Computed values

LDA predicts that CuHg₂GaTe₄ (space group I-42m) (remark: without LO-TO splitting) has an ω_max(Γ) of 194 cm^-1.
PET-OMat-S (machine-learned potential) gives Ti₃Cu₃SiGe₂ (space group P-62m) (remark: without LO-TO splitting) an ω_max(Γ) of 363 cm^-1.
HSEsol gives TiW₂Co (space group Imm2) (remark: without LO-TO splitting) an ω_max(Γ) of 307 cm^-1.
MACE-MPA-0+D3(BJ) (machine-learned potential) predicts that Sr2SnO4 (space group Cmce) (remark: without LO-TO splitting) has an ω_max(Γ) of 736 cm^-1.
HSE06+D3(BJ) gives silicon phosphide (space group C2/m) (uniaxial strain ε = -1.5% along [010]) (remark: without LO-TO splitting) an ω_max(Γ) of 578 cm^-1. As measured, unstrained SiP (Cmc21) has a highest zone-centre phonon of 554 cm⁻¹ (polarised Raman).
GFN1-xTB (tight binding) predicts that 2H-niobium disulfide (remark: doubtful: it relaxed to a cell whose proportions differ from the given one's by over 8%; without LO-TO splitting) has an ω_max(Γ) of 354 cm^-1. Measurements on NbS2 (3-layer polytype, R3m) find a highest zone-centre phonon of 450 cm⁻¹ (Raman spectroscopy).
PET-MAD-S 1.6 (machine-learned potential) predicts that Fr₂BaSrF₆ (space group Fm-3m) (biaxial ε_∥ = +2%, (111) plane) (remark: without LO-TO splitting) has an ω_max(Γ) of 405 cm^-1.
r2SCAN gives ThSeF₂ (space group Pmmn) (remark: without LO-TO splitting) an ω_max(Γ) of 400 cm^-1.
PBEsol gives ordered Cd₀.₂₅Zn₀.₇₅Te (space group P3m1) (remark: without LO-TO splitting) an ω_max(Γ) of 192 cm^-1.
r2SCAN predicts that aluminum monoxide (space group Imm2) (remark: without LO-TO splitting) has an ω_max(Γ) of 722 cm^-1.
PBEsol predicts that Rb₂PtTe₂ (space group Immm) (remark: without LO-TO splitting) has an ω_max(Γ) of 184 cm^-1.
HSE06 gives Ca₃AlO (space group Pm-3m) (+1% [110] uniaxial strain, lateral dimensions fixed) (remark: without LO-TO splitting) an ω_max(Γ) of 282 cm^-1.